Simulation summary

When α-scandium (at 2 gigapascals) is calculated with DFT (PBEsol), the bulk modulus B is 64 GPa. Measurements on Sc (α, hcp, P63/mmc) at ambient pressure find a bulk modulus of 56.7 GPa (300 K). We ran GLLB-SC on YGaN2 (P3m1) (-3% biaxial strain in the (0001) plane) and found that its hole effective mass (harmonic mean over directions) is 2.123 m₀. When hcp Hf (P63/mmc) (-2% biaxial strain in the (0001) plane) is calculated with DFT (PBEsol), the phonon-limited in-plane resistivity ρ_ab at 300 K is 33.94 micro-ohm cm, the phonon resistivity ρ_ph parallel to c at T = 300 K is 28.26 micro-ohm cm, the electron-phonon coupling strength λ is 0.418 and the electron mean free path at 300 K is 4.896 nm. When unstrained Hf (P63/mmc) is measured, the electron–phonon coupling constant is 0.34 (by McMillan's formula, from Tc and Debye temperature, mu* = 0.13). When unstrained Hf (hexagonal, P63/mmc) is measured, the resistivity is 32 μΩ cm (single crystal, in the basal plane, 273 K) and the resistivity is 32.7 μΩ cm (single crystal, along c, 273 K). When tetragonal ordered Hf₀.₇₅Ti₀.₂₅N (P4/mmm) is calculated with PET-OMAD-S (machine-learned potential) (remark: without LO-TO splitting), the top zone-centre optical mode is 644 cm⁻¹. When tetragonal calcium zinc arsenide Ca₂ZnAs₂ (I4/mmm) is calculated with DFT (PBE), the hole effective mass (harmonic mean over directions) is 0.354 m₀. When cubic cesium sodium bismuth chloride (Fm-3m) is calculated with DFT-LDA, the calculated smallest valence-to-conduction band gap at the same k-point is 3.763 eV. We ran PET-MAD-S 1.6 (machine-learned potential) on ScIrSi3 (I4mm) (remark: without LO-TO splitting) and found that its top zone-centre optical mode is 478 cm⁻¹. We ran DFT (PBE) on ScAg2 (I4/mmm) (remark: without LO-TO splitting) and found that its top zone-centre optical mode is 204 cm⁻¹. When cubic intermetallic PdAg₂Sn (Fm-3m) is calculated with DFT (PBEsol), the frequency of the lowest Γ-point optical mode (negative values denote imaginary frequencies) is 104.8 cm⁻¹. When rhombohedral magnesium germanium nitride (R3m) ((0001) biaxial strain, ε = +0.75%) is calculated with DFT (PBEsol), the volume per atom is 12.1 A^3/atom. When ZnO (F-43m) (at 12 GPa) is calculated with CHGNet 0.3.0 (machine-learned potential), the volume per atom is 11.5 A^3/atom. In experiments on ZnO (P63mc) at ambient pressure, the volume is 11.80 Å³/atom (diffraction). When tetragonal lithium zinc thiophosphate (I-4) is calculated with HSE06@PBE, the calculated bandgap is 3.81 eV. Measurements on LiZnPS4 (I-4) find an optical gap of 3.38 eV (at an unstated temperature). We ran DFT (PBE) on InScN2 (P3m1) and found that its volume per atom is 15.4 A^3/atom. We ran r2SCAN meta-GGA on nickeline (nickel arsenide) (P6₃/mmc) (at 4 gigapascals) and found that its D(E) averaged from about 0.2 eV below to about 0.2 eV above E_F is 0.455 states/eV per atom and its average band velocity magnitude at E_F is 6.675 10⁵ m/s. When trigonal intermetallic CoIr₂Al₃ (P-3m1) is calculated with DFT-LDA, the volume per atom is 12.5 A^3/atom. We ran DFT (PBEsol) on rocksalt titanium carbide (uniaxial [111] strain of -0.5%) and found that its phonon-limited in-plane resistivity ρ_ab at 300 K is 12.49 micro-ohm cm, its phonon resistivity ρ_ph parallel to c at T = 300 K is 11.81 micro-ohm cm, its electron-phonon coupling strength λ is 0.195 and its electron mean free path at 300 K is 22.45 nm. In the lab, unstrained TiC (Fm-3m) shows a resistivity of 50 μΩ cm (293 K, density 4.5 g/cm3) and a resistivity of 70 μΩ cm (ceramic, 293 K).